First-principles data

2H-WTe2 in P63/mmc, sheet, 3 layers by LDA → calculated direct band gap 1.164 eV
thorium silicate (110) in I4₁/amd, 7.6 Å film by PBEsol → calculated direct band gap 4.115 eV
AuPS₄ (100) in I4̄, 13.1 Å film by HSEsol → calculated direct band gap 1.199 eV
silica in C222₁ by HSE06@PBE → calculated direct band gap 7.543 eV [experimental value: SiO2 (P42/mnm): optical gap 8.75 eV (single crystal, 290 K, optical absorption threshold)]
aluminum niobate (010) in Pbcn, 11.3 Å film by HSE06 → calculated direct band gap 4.337 eV
lead oxalate in P1̄ by r2SCAN+rVV10 → calculated direct band gap 3.065 eV
ordered W₀.₅Mo₀.₅S₀.₅Se₁.₅ in Cm, 2D sheet, 2 layers by HSE06 → calculated direct band gap 1.845 eV
zinc-blende AlAs in F-43m, (110) surface, 6.1 Å film by HSE06@PBE → calculated direct band gap 1.256 eV [experimental value: bulk AlAs (F-43m): smallest direct gap 3.0 eV (300 K)]
InSc₂N₃ (010) in Immm, 9.1 Å film by PBEsol → calculated direct band gap 1.308 eV
ordered ScIn₀.₅Ga₀.₅O₃ (101̄0) in P3̄m1, 11.7 Å film by WC → calculated direct band gap 2.127 eV
yttrium niobate (001) in P2/c, 5.3 Å film by HSE06@PBE → calculated direct band gap 6.043 eV [experimental value: bulk YNbO4 (monoclinic fergusonite, C2/c): band gap 4.55 eV (powder, UV-vis diffuse reflectance)]
gallium phosphide, film with its surfaces parallel to the (110) planes, about 10 Å thick by PBEsol → calculated direct band gap 1.603 eV
SnHfO₃ in R3̄, 2D sheet, 1 layer by LDA → calculated direct band gap 3.787 eV
MgZn₂Te₃ (112̄0) in P3m1, 8.7 Å film by r2SCAN → calculated direct band gap 2.528 eV
chalcopyrite CuInS2 in I-42d, (110) surface, 3.9 Å film by HSE06 → calculated direct band gap 2.298 eV [experimental value: bulk CuInS2 (I-42d): band gap 1.5 eV (optical absorption and thermoreflectance)]
β-Ga2Se3 in Cc, (010) surface, 6.0 Å film by HSE06@PBE → calculated direct band gap 2.482 eV [experimental value: bulk Ga2Se3 (β, Cc): band gap 1.98 eV (300 K, electrical)]
Cs2Te in Pnma by PBEsol → calculated direct band gap 1.836 eV [experimental value: band gap 3.3 eV]
MoSSe in Cm, 2D sheet, 2 layers by HSE06@PBE → calculated direct band gap 1.805 eV
B1 lithium hydride (110), 5.7 Å film by PBE → calculated direct band gap 3.386 eV
ordered Sc₀.₅In₀.₅N (112̄0) in R3̄m, 9.8 Å film by PBE → calculated direct band gap 0.525 eV
alpha-PbO2-type germanium dioxide by PBE0@PBE → calculated direct band gap 3.875 eV [experimental value: GeO2 (rutile, P42/mnm): band gap 4.6 eV (single crystal, spectroscopic ellipsometry)]
beta-mercury sulfide (110), 4.2 Å film by r2SCAN → calculated direct band gap 1.467 eV [experimental value: HgS (F-43m): optical gap 0.54 eV (film, absorption edge from transmission and reflection)]
columbite-type tin dioxide (001), 10.5 Å film by HSE06@PBE → calculated direct band gap 2.143 eV [experimental value: SnO2 (Pbcn): band gap 3.74 eV (film, optical transmission)]
ordered MoS₀.₅Se₁.₅ in Cm, 2D sheet, 1 layer by LDA → calculated direct band gap 1.550 eV
Sb₂Se₂Te in R3m, 2D sheet, 1 layer by HSE06@PBE → calculated direct band gap 1.288 eV
ordered Mg₀.₅Zn₀.₅O (112̄0) in P6̄m2, 3.5 Å film by HSE06@PBE → calculated direct band gap 4.170 eV [experimental value: Mg0.5Zn0.5O (alloy, P63mc): band gap 4.5 eV (film)]
Cd3HgZnTe5 in R3m, (11-20) surface, 4.6 Å film by PBE → calculated direct band gap 1.802 eV
CaTiO₂Te (112̄0) in P3m1, 5.5 Å film by PBEsol → calculated direct band gap 0.850 eV
ordered In₀.₄Ga₀.₂Al₀.₄P (112̄0) in R3m, 4.0 Å film by LDA → calculated direct band gap 2.064 eV
CdZnTe2 in I-42d, (110) surface, 8.9 Å film by HSE06@PBE → calculated direct band gap 2.372 eV
nantokite (copper(I) chloride), (110) face, 11.2 Å film by HSE06 → calculated direct band gap 3.139 eV [experimental value: bulk CuCl (sphalerite, F-43m): band gap 3.4 eV (4.2 K, direct)]
ordered Ba₁.₅Sr₀.₅Bi (100) in Immm, 5.3 Å film by PBE → calculated direct band gap 0.219 eV